Simulation summary

crystal	symmetry	case	theory	remark	result	lab value
tetragonal InSc$_6$N$_7$	I4/mmm, no. 139	nitrogen-site carbon (site 3 of 4), 14.3% C-doped	r²SCAN	-	lattice constant a 3.217 Å; lattice constant c 31.84 Å; mean distance from the doped site to its 6 nearest neighbours 2.286 Å; change in volume per atom 1.690 %	-
TiSi2	P3212	Zn substituting for Si, 1 in 18	GGA-PBEsol	-	density of states within about 0.4 eV of the Fermi level 0.502 states/eV per atom	-
orthorhombic cuprous chromite	Cmcm, no. 63	-	GGA-PBEsol	-	largest spin moment on one atom 2.394 μB	CuCrO2 (R-3m): ordered moment = 2.8 μB (for Cr, give or take 0.2, the largest moment of an elliptical helix, at 5 K, by neutron diffraction, on a single crystal)
SnTeS$_4$	-	2D form	HLE16	-	electron affinity 6.31 eV	-
SrCoAsO6	P312	(11-20) surface, 9.7 Å film	HSE	-	calculated band gap 2.08 eV	-
orthorhombic silver antimony sulfide(010) slab	Pnma, no. 62	slab thickness = 9.6 Å	GGA-PBEsol	-	ionization energy 5.41 eV	-
rhombohedral Pt$_3$Ru$_2$	R-3m, no. 166	-	r²SCAN+SOC	-	energy of formation 0.00 eV/atom	-
Sr3HfFe2O9	P-3m1	Ru substituting for Fe, 1 in 6	HSE	doubtful: it includes the strain energy of another functional's geometry	substitution energy -0.81 eV	-
orthorhombic mercury selenide	Pnma, no. 62	-	LDA	doubtful: the gap is so narrow that the bands may be crossed or inverted	calculated smallest direct gap 0.112 eV	HgSe (F-43m): band gap = 0.0 eV (zero-gap material)
rhombohedral AgPt$_4$(10-11) slab	R-3m, no. 166	slab thickness = 9.5 Å	r²SCAN	-	surface energy 1.78 J/m2	-
trigonal Zn$_2$AuY$_3$(11-20) slab	P-3m1, no. 164	slab thickness = 12.5 Å	r²SCAN	-	surface energy 1.12 J/m2	-
tetragonal La$_4$Mg$_5$Ca	P4/mmm, no. 123	-	r²SCAN	-	lattice constant a 3.995 Å; lattice constant c 19.78 Å; density 3.772 g/cm³; mean distance to the nearest neighbour 3.439 Å; shortest distance between two atoms 3.430 Å	-
tetragonal TaMgN$_2$(101) slab	I4$_1$/amd, no. 141	slab thickness = 3.8 Å	HSE	-	ionization energy 3.55 eV	-
Pd4Cu3In2	C2/m	(100) surface, 8.0 Å film	r²SCAN	-	surface energy 1.43 J/m2	-
Ga3As2N	Cmc21	-	PET-MAD-S 1.6 (machine-learned potential)	-	transverse speed of sound in a polycrystal 3.124 km/s; elastic Debye temperature 392.7 K	-
Mn7As4	P-6m2	-	r²SCAN	-	net moment 2.01 μB/atom	-
rhombohedral Ga$_2$Zn$_2$Pt$_2$Sc(0001) slab	R-3m, no. 166	slab thickness = 20.7 Å	r²SCAN+SOC	doubtful: it includes the strain energy of another functional's geometry	surface energy 1.32 J/m2	-
Hf4GaAsN2	P-6m2	(11-20) surface, 8.2 Å film	r²SCAN+SOC	doubtful: it includes the strain energy of another functional's geometry	surface energy 1.83 J/m2	-
rhombohedral RhYH$_6$	R-3m, no. 166	yttrium-site barium, 1 out of 4	LDA	doubtful: it includes the strain energy of another functional's geometry	substitution energy 2.31 eV	-
orthorhombic CsCNSe(100) slab	Pnma, no. 62	slab thickness = 8.1 Å	r²SCAN	-	electron affinity 1.13 eV	-
triclinic Zn$_3$Mg$_2$S$_2$O$_3$	P1, no. 1	-	GGA-PBEsol	-	calculated band gap 1.63 eV	-
rhombohedral SnRh$_3$Sr$_2$	R-3m, no. 166	-	r²SCAN	-	density of states within about 0.4 eV of the Fermi level 0.576 states/eV per atom	-
rhombohedral ordered LiCdP$_{0.5}$Sb$_{0.5}$	R3m, no. 160	neutral vacant lithium site (4-fold site), 24-atom simulation cell	GGA-PBEsol	-	calculated gap between filled and empty levels 0.000 eV	-
tetragonal IrTa$_4$	I4/m, no. 87	iridium-site cobalt, 1 out of 5	GGA-PBEsol	-	substitution energy 1.37 eV	-